crystal & symmetry & system & theory & remark & ω$_{max}$(Γ) [cm⁻¹] & experiment \\
\hline
Ta2Si & I4/mcm & +3% biaxial strain in the (001) plane, other dimensions held & HSE06 & without LO-TO splitting & 426 & - \\
As1 O4 Y1 & I4$_1$/a & on the lattice of ScAsO4 & MACE-MPA-0 (machine-learned potential) & without LO-TO splitting & 861 & unstrained As1 O4 Y1 (I41/amd): highest zone-centre phonon = 888 cm⁻¹ (powder, Raman) \\
Cu1 N2 Sb1 & I$\bar{4}$2d & - & PBEsol & without LO-TO splitting & 604 & - \\
SrAg2Se2 & P-3m1 & - & vdW-DF-C09 & without LO-TO splitting & 172 & - \\
Ga1 Ir2 Ta1 & I4/mmm & - & HSE06 & without LO-TO splitting & 212 & - \\
Cd3 Pt4 Zn1 & I4/mmm & - & PET-OMAD-S (machine-learned potential) & without LO-TO splitting & 193 & - \\
MgSc2C & R-3m & on the lattice of MgSc2O & HSE12s & without LO-TO splitting & 553 & - \\
pyrite-type PbO$_2$ & - & +4.5% shear strain between [110] and [001] & PET-MAD-S 1.6+D3(BJ) (machine-learned potential) & without LO-TO splitting & 565 & unstrained PbO2 (P42/mnm): highest zone-centre phonon = 653 cm⁻¹ (Raman) \\
Ag2 As1 S3 & Imm2 & -4.5% biaxial strain in the (100) plane, other dimensions held & HSE06 & doubtful: it relaxed to a cell whose proportions differ from the given one's by over 8%; without LO-TO splitting & 415 & - \\
Sc4CSe3 & Cmmm & - & MACE-MPA-0 (machine-learned potential) & without LO-TO splitting & 416 & - \\
Li1 Se8 & P$\bar{1}$ & - & r2SCAN+D3(BJ) & without LO-TO splitting & 368 & - \\
Al3 N8 Sc5 & R$\bar{3}$m & - & r²SCAN & without LO-TO splitting & 752 & - \\
Zn2AlNO2 & Cmc21 & - & r²SCAN & without LO-TO splitting & 782 & - \\
Hf1 Se3 Sn1 Te1 & P3m1 & - & optB88-vdW & without LO-TO splitting & 237 & - \\
GeSi4 & I-4m2 & at 0.5 GPa & GFN1-xTB (tight binding) & without LO-TO splitting & 444 & - \\
Ba1 Pt2 Y1 & P4/mmm & - & PBEsol & without LO-TO splitting & 178 & - \\
Al1 Sb1 & - & -1% uniaxial strain along [110] & r²SCAN & without LO-TO splitting & 318 & unstrained Al1 Sb1 (F-43m): highest zone-centre phonon = 319 cm⁻¹ (infrared reststrahlen reflectivity) \\
Sc5AlN6 & Pmmm & - & PBEsol & without LO-TO splitting & 689 & - \\
Ta3 W1 & Cmmm & - & HSE06 & without LO-TO splitting & 171 & - \\
Ag4 Pd2 Y1 & I4/mmm & - & PET-OMAD-S (machine-learned potential) & without LO-TO splitting & 237 & - \\
Al3 As6 Ga1 In2 & P$\bar{4}$m2 & - & PBEsol & without LO-TO splitting & 368 & - \\
K2SrMgP2 & P-4m2 & - & r²SCAN & without LO-TO splitting & 282 & - \\
Ni2 Sc1 Zr1 & P4/mmm & - & HSE06 & without LO-TO splitting & 251 & - \\
C2 V2 Zr1 & R$\bar{3}$m & - & PET-MAD-S 1.6 (machine-learned potential) & without LO-TO splitting & 567 & - \\
Ba1 Ca1 O1 Se1 & P6$_3$mc & on the lattice of BaCaOS & LC-ωPBE & without LO-TO splitting & 585 & - \\
ZnAl2GeN4 & Pm & on the lattice of ZnAl2SnN4 & HSE06 & without LO-TO splitting & 770 & - \\
MgZnSn2As4 & Pc & on the lattice of MgZnGe2As4 & PBEsol & without LO-TO splitting & 353 & - \\
Cd1 Cu3 O6 Zn2 & P3m1 & - & MACE-MPA-0 (machine-learned potential) & without LO-TO splitting & 525 & - \\
H4 K1 Mg1 Rb1 & I4mm & at 15 GPa & PBEsol & without LO-TO splitting & 1707 & - \\
Cd4Hg2Se2TeS3 & C2 & at 6 GPa & r²SCAN & without LO-TO splitting & 314 & - \\
Al2 In1 P3 & I$\bar{4}$m2 & at 4 GPa & PBEsol & without LO-TO splitting & 450 & - \\
Ge1 Li1 N1 O1 & R3m & - & SevenNet-l3i5 (machine-learned potential) & without LO-TO splitting & 745 & - \\